DFT-PBEsol predicts that a thin (010)-oriented layer of NiCu₂ (with a thickness of about 11 Å) has a density of states within about 0.2 eV of the Fermi level of 0.782 states/eV per atom.

TPSS predicts that neutral Ni_{Pt} in FePtNi₆ [#123] (32-atom host supercell) has a density of states within about 0.4 eV of the Fermi level of 1.153 states/eV per atom, a spin polarisation near the Fermi level of -58.98 %, a net spin moment of the cell of 28.94 μB and a largest spin moment on one atom of 2.945 μB.

DFT-PBEsol predicts that an Al₅N₂P₂As(112̄0) slab [#160] (7.1-Å-thick slab) has an electron affinity of 3.96 eV.

DFT-PBEsol predicts that a HfNbCN(112̄0) slab [#187] (3.7-Å-thick slab) has a surface energy of 1.93 J/m2.

DFT-r2SCAN predicts that a Na₂CoSnO₄(010) slab [#12] (4.7-Å-thick slab) has a work function of 4.34 eV.

DFT (LDA) predicts that a CdZnTe₂(112̄0) slab [#160] (4.4-Å-thick slab) has an electron affinity of 3.26 eV.

DFT-PBE predicts that Si_{Ga} in GaAl₃PAs₃ [#160] (1 out of 4) (remark: doubtful: the moment doesn't fit the electron count, so bands are partly filled on this k-mesh) has a net spin moment of the cell of 0.552 μB and a largest spin moment on one atom of 0.045 μB.

SCAN predicts that RuIrO4 [Cmmm] (under -1.5% of biaxial strain in the (100) plane ({110} on the underlying tetragonal axes)) has a density of states within about 0.4 eV of the Fermi level of 0.444 states/eV per atom.

DFT-PBE predicts that F_{O} in alpha-quartz SiO₂ (1 out of 18) has a substitution energy of 2.93 eV.

SevenNet-0 (machine-learned potential) gives GaTaO₄ [#26] a volume of 12.5 Å³/atom.

DFT-PBEsol gives Zr₂InC [#194] (ε_biaxial = -3%, strain plane (0001) in the ordered-cell basis) a density of states within about 0.4 eV of the Fermi level of 0.400 states/eV per atom.

PET-OMAD-S (machine-learned potential) gives As_{Si} (site 3 of 6) in TaMoPt₄Si₆ [#6] (1 out of 12) a substitution energy of 1.04 eV.

DFT-PBEsol predicts that neutral v_{Pt} (site 4 of 4) in Pt₁₀PbSnSi₂ [#47] (28-atom supercell, referenced to the pure elements) has a formation energy of 1.21 eV.

DFT-PBE predicts that a Ga₆P₅As(100) slab [#5] (5.9-Å-thick slab) has an electron affinity of 4.87 eV.

DFT (LDA) predicts that tetragonal SrSnO₃ has an electron effective mass of 0.29 m_e.

DFT-PBEsol gives As substituting for C (next to 4 Si) in WSiC2 [P3m1] (under -0.5% of biaxial strain in the (0001) plane (on the ordered crystal's own axes), 1 in 16) a density of states within about 0.4 eV of the Fermi level of 0.321 states/eV per atom.

In experiments on Ga2PAs (alloy, F-43m), the band gap is 2.0 eV (300 K). HSE06@PBE predicts that CuPt-ordered Ga2PAs [R3m] has a theoretical band gap of 1.47 eV.

DFT-PBEsol predicts that a Cr₂GaC MAX phase(112̄0) slab (7.1-Å-thick slab) (remark: doubtful) has a density of states within about 0.2 eV of the Fermi level of 1.153 states/eV per atom.

DFT-PBE predicts that neutral v_{Ga} (site 3 of 4) in Ga₄Al₂N₅P [#156] (36-atom supercell, referenced to the pure elements) has a formation energy of -0.69 eV.

HSE06@PBE predicts that Zr₂PbSiO₈ [#119] has a theoretical band gap of 3.82 eV.

DFT-PBEsol predicts that SnSi₃C₄ [#215] has a theoretical band gap of 1.68 eV.

optB88-vdW predicts that the (110) surface of AgNiAl [I4mm] (10.6 Å film) (remark: doubtful: it includes the strain energy of another functional's geometry) has a surface energy of 1.45 J/m2.

HSEsol predicts that InScNP [#160] has a theoretical widest gap near the Fermi level of 0.806 eV and a theoretical gap between filled and empty levels of 0.806 eV.

DFT-r2SCAN gives Cd substituting for Na in NaSi2N3 [Cmc21] (16.7% Cd) a net spin moment of the cell of 0.999 μB and a largest spin moment on one atom of 0.318 μB.